As measured, CdS (F-43m) has a volume of 24.81 Å³/atom (diffraction). MACE-MPA-0+D3(BJ) (machine-learned potential) gives rock-salt cadmium sulfide a volume per atom of 20.0 Å³ per atom.

PBEsol gives Nb3Mo3Al2 (R32) a volume per atom of 15.9 Å³ per atom.

In experiments on Ca3PbO (Pm-3m), the volume is 22.77 Å³/atom (diffraction). PET-OMAD-S (machine-learned potential) gives cubic antiperovskite Ca3PbO a volume per atom of 22.1 Å³ per atom.

rev-vdW-DF2 predicts that GaInNSb (R3m) has a volume per atom of 20.2 Å³ per atom.

MACE-MPA-0 (machine-learned potential) predicts that TaNbVN3 (Pm) (-1.2% biaxial strain in the (100) plane) has a volume per atom of 10.1 Å³ per atom.

PET-OMAD-S+D3(BJ) (machine-learned potential) predicts that InGaSeTe (R3m) has a volume per atom of 27.6 Å³ per atom.

MACE-MPA-0+D3(BJ) (machine-learned potential) gives cubic rubidium hexafluorosilicate a volume per atom of 16.9 Å³ per atom.

PBE gives SnSi2Ge3 (I-4m2) (+0.75% biaxial strain in the (001) plane) a volume per atom of 24.7 Å³ per atom.

PBE gives NiCoPd (I4mm) a volume per atom of 12.5 Å³ per atom.

Experiment gives Pt3Zn (Pm-3m) a volume of 14.75 Å³/atom (diffraction). PBE gives L12 Pt3Zn (Pm-3m) a volume per atom of 15.2 Å³ per atom.

PET-OMAD-S (machine-learned potential) gives SnSi2C3 (P3m1) (-2% biaxial strain in the (0001) plane) a volume per atom of 12.0 Å³ per atom.

PET-OMat-S (machine-learned potential) predicts that TiOsP (titanium osmium phosphide) (P-62m) (-2% biaxial strain in the (10-10) plane) has a volume per atom of 13.7 Å³ per atom.

In the lab, YCd2 (P-3m1) shows a volume of 24.09 Å³/atom (diffraction). PET-MAD-S 1.6 (machine-learned potential) predicts that YCd2 intermetallic (P6/mmm) has a volume per atom of 24.2 Å³ per atom.

In experiments on ZnGeAs2 (I-42d), the volume is 22.40 Å³/atom (diffraction). PBE gives chalcopyrite zinc germanium arsenide a volume per atom of 23.8 Å³ per atom.

PET-OMat-S (machine-learned potential) gives lanthanum lutetium oxide (P3m1) a volume per atom of 14.7 Å³ per atom.

LDA gives Sn2Ge5Si5 (P3m1) (+2% uniaxial strain along [11-20]) a volume per atom of 22.8 Å³ per atom.

PBEsol predicts that InGaN2 (indium gallium nitride) (P4/mmm) has a volume per atom of 11.2 Å³ per atom.

PET-OMAD-S+D3(BJ) (machine-learned potential) predicts that BaCd2P2 (barium cadmium phosphide) (P-3m1) (-0.5% biaxial strain in the (11-20) plane) has a volume per atom of 23.5 Å³ per atom.

When unstrained Mo (Im-3m) is measured, the volume is 15.59 Å³/atom (diffraction). PBE gives bcc molybdenum (+0.8% biaxial strain in the (001) plane) a volume per atom of 15.9 Å³ per atom.

PBEsol gives Nb2WCN2 (I4mm) a volume per atom of 10.5 Å³ per atom.

When unstrained SiO2 (P1) is measured, the volume is 14.74 Å³/atom (diffraction). PET-MAD-S 1.6 (machine-learned potential) gives silica (P1) (+0.5% biaxial strain in the (001) plane) a volume per atom of 17.1 Å³ per atom.

PET-OMat-S (machine-learned potential) gives Co4HfZrSi4 (cobalt hafnium zirconium silicide) (P4/mmm) (+3.6% uniaxial strain along [110]) a volume per atom of 13.7 Å³ per atom.

LDA predicts that In3NAs2 (P3m1) has a volume per atom of 23.2 Å³ per atom.

rev-vdW-DF2 predicts that TaSi4C3Ge2 (R3m) has a volume per atom of 14.0 Å³ per atom.